Ga2S3 (Cm) by r2SCAN+rVV10 -> bulk modulus B 29 GPa; vs experimental value: Ga2S3 (Cc): bulk modulus = 47 GPa (powder, high-pressure X-ray diffraction)
Ti2Mo2Rh (I4/mmm) by r2SCAN meta-GGA -> bulk modulus B 213 GPa
BaSm2FeS5 (I4/mcm) by r2SCAN meta-GGA -> bulk modulus B 69 GPa
roubaultite (Cu2U3O8(CO3)2(OH)2·4H2O) by r2SCAN+rVV10 -> bulk modulus B 48 GPa
BaMnSe3 (C2/c) by r2SCAN+rVV10 -> bulk modulus B 44 GPa
Ba3Ga2As4 (C2/c) by r2SCAN+rVV10 -> bulk modulus B 43 GPa
Y3Sc5S8 (R-3m) by r2SCAN meta-GGA -> bulk modulus B 103 GPa
Er7IrI12 (R-3) by r2SCAN+rVV10 -> bulk modulus B 23 GPa